[GGA-PBE] rhombohedral Li5Si2 [R-3m]: mass density = 1.52 g/cc, signed distance to the hull of all other phases (positive above) = -4 meV per atom, cohesive energy Ec = 2.73 eV per atom, DOS(EF) = 0.15 per eV per atom
[r²SCAN] Tl4SnS4 [P-421c]: average volume per atom = 31.4 Å³ per atom [observed: Tl4SnS4 (P21/c): volume 28.52 Å³/atom (293 K, diffraction)]
[r²SCAN] K4CuO2I2 [Ibam]: mass density = 3.12 g/cc, signed distance to the hull of all other phases (positive above) = 60 meV per atom, cohesive energy Ec = 3.10 eV per atom
[r²SCAN] 211 MAX phase V2AlC: shear modulus of elasticity = 139 GPa, Young modulus = 333 GPa [observed: shear modulus 116 GPa, Young's modulus 277 GPa (polycrystal, sound velocity)]
[the learned potential PET-MAD, at its own relaxed structure and not DFT's] tetragonal KRh2Te2 [I4/mmm]: V0 (MLIP-relaxed structure) = 25.28 Å³ per atom, formation energy ΔEf with structures relaxed and evaluated by a machine-learned interatomic potential = -0.570 eV per atom, ML-potential decomposition energy (negative if stable, all structures relaxed with the same potential) = 42 meV per atom
[r²SCAN] BaMnPF [P4/nmm]: formation energy per atom = -2.24 eV per atom
[r²SCAN] rhombohedral Bi2CoMnO6 [R3]: calculated VBM–CBM gap = 0.90 eV
[r²SCAN] MgPd2Si2 [I4/mmm]: average volume per atom = 16.3 Å³ per atom
[an optimally tuned hybrid (PBE-based)] monoclinic Li2SrCaF6 [Cm]: tuned short-range Fock exchange fraction α = 44.7 %, mean-square spread of the Wannier orbital chosen for optimal tuning = 0.74 Å²
[self-consistent phonons (a learned potential corrected by PBEsol, on DFT's structure as the potential relaxed it when warm)] rhombohedral Mg2SeS [R-3m], temperature: 300: lowest static phonon frequency in the supercell at 300 K from SCPH with a PBEsol-corrected machine-learning potential = 74 cm-1, static frequency ω of the lowest-lying unit-cell-doubling phonon at T = 300 K by SCPH on a PBEsol-corrected potential = 74 cm-1, static frequency of the lowest zone-center optical phonon at 300 K (SCPH, PBEsol-corrected potential) = 127 cm-1, static frequency of the lowest zone-centre optic mode, provided it is polar, at 300 K from SCPH using a potential corrected to PBEsol = 127 cm-1, 300 K anharmonicity metric σ computed by SCPH with a machine-learned force field corrected to PBEsol = 0.29, average atomic volume at 300 K calculated within SCPH on a PBEsol-corrected potential = 19.11 Å³ per atom
[r²SCAN] rhombohedral YTiO3 [R3c]: magnetization M = 0.20 μB per atom [observed: YTiO3 (Pnma): saturation moment per atom 0.166 μB (single crystal)]
[GGA-PBE] AgCrS2 [C2/m]: formation energy per atom = -0.52 eV per atom